First-principles data

With DFT (PBEsol), we obtain for ZrWSi [Ima2] a volume of 16.3 Å³/atom.
With PET-OMat-S (machine-learned potential), we obtain for orthorhombic VHfSi$_{4}$ [#38] a volume of 14.8 Å³/atom.
Calculations on tetragonal MoCrBiAgO$_{8}$ [#82] with rVV10+U yield a volume of 13.4 Å³/atom.
Calculations on hexagonal ZrHfN$_{2}$ [#187] with DFT (PBE) yield a volume of 11.9 Å³/atom.
Calculations on BiSb3Te6 [Cm] with PET-OMat-S+D3(BJ) (machine-learned potential) yield a volume of 32.4 Å³/atom.
Calculations on trigonal TiSi$_{3}$C$_{4}$ [#156] with PET-OMAD-S (machine-learned potential) yield a volume of 11.0 Å³/atom.
Calculations on cubic Ga$_{4}$Sb$_{3}$As [#215] with PET-OMat-S (machine-learned potential) yield a volume of 28.4 Å³/atom.
Calculations on rhombohedral MoTiSrBa$_{2}$O$_{8}$ [#160] with PET-MAD-S 1.6 (machine-learned potential) yield a volume of 16.4 Å³/atom.
With DFT (PBE), we obtain for orthorhombic SnZnMgO$_{4}$ [#26] a volume of 11.9 Å³/atom.
With DFT (PBEsol), we obtain for monoclinic GeSiO$_{4}$ [#5] a volume of 16.7 Å³/atom.
With PET-OMat-S (machine-learned potential), we obtain for rhombohedral PdCo [#166] a volume of 13.4 Å³/atom.
With DFT (PBE), we obtain for AlN [F-43m] a volume of 10.6 Å³/atom. As measured, AlN (P63mc) has a volume of 10.43 Å³/atom (diffraction).
With r2SCAN+rVV10, we obtain for hexagonal InTe [#194] a volume of 35.9 Å³/atom. Experiment gives InTe (Fm-3m) a volume of 29.22 Å³/atom (diffraction).
With PET-OMat-S (machine-learned potential), we obtain for NaCl-type HoS a volume of 20.6 Å³/atom. In experiments on HoS (Fm-3m), the volume is 20.40 Å³/atom (diffraction).
With SevenNet-l3i5 (machine-learned potential), we obtain for ilmenite-type BiAgO$_{3}$ a volume of 15.4 Å³/atom. Experiment gives it a volume of 14.81 Å³/atom (diffraction).
With DFT (PBE), we obtain for AlB3N4 [P-43m] a volume of 7.1 Å³/atom.
With PET-OMat-S+D3(BJ) (machine-learned potential), we obtain for LaOBiS2 [P4/nmm] a volume of 22.4 Å³/atom.
Calculations on monoclinic SnHfCl$_{8}$ [#3] with PBE+D3(BJ) yield a volume of 27.4 Å³/atom.
Calculations on HfNi2Si2 [I4/mmm] with revPBE yield a volume of 13.9 Å³/atom.
Calculations on zinc-blende MgSe [#216] with rev-vdW-DF2 yield a volume of 27.2 Å³/atom.
With DFT (PBEsol), we obtain for triclinic Ir$_{2}$FeMnLaAs$_{12}$ [#2] a volume of 17.8 Å³/atom.
Calculations on monoclinic Ga$_{3}$AlO$_{6}$ [#8] with DFT (PBEsol) yield a volume of 10.2 Å³/atom.
With DFT (PBE), we obtain for monoclinic Hf$_{3}$ZrN$_{4}$ [#12] a volume of 11.7 Å³/atom.
Calculations on orthorhombic GaInN$_{2}$ [#31] with GFN1-xTB (tight binding) yield a volume of 14.9 Å³/atom.
Calculations on rhombohedral Ca$_{2}$N [#166] with PET-OMAD-S (machine-learned potential) yield a volume of 22.9 Å³/atom. Measurements on it find a volume of 24.02 Å³/atom (298 K, diffraction).
With DFT (PBEsol), we obtain for tetragonal VTiO$_{4}$ [#119] a volume of 10.9 Å³/atom.
Calculations on orthorhombic VTiSi$_{4}$ [#38] with MACE-MPA-0 (machine-learned potential) yield a volume of 13.5 Å³/atom.
With DFT-LDA, we obtain for Ta3Nb5 [Pmmm] a volume of 17.2 Å³/atom.
With DFT (PBEsol), we obtain for CaZnC2O6 [R-3] a volume of 10.7 Å³/atom.
Calculations on monoclinic W$_{3}$S$_{4}$Se$_{2}$ [#8] with PET-OMAD-S+D3(BJ) (machine-learned potential) yield a volume of 17.2 Å³/atom.
With SevenNet-l3i5 (machine-learned potential), we obtain for orthorhombic Al$_{2}$InScO$_{6}$ [#44] a volume of 10.0 Å³/atom.
Calculations on orthorhombic VTaMgO$_{6}$ [#38] with PBE+U yield a volume of 16.2 Å³/atom.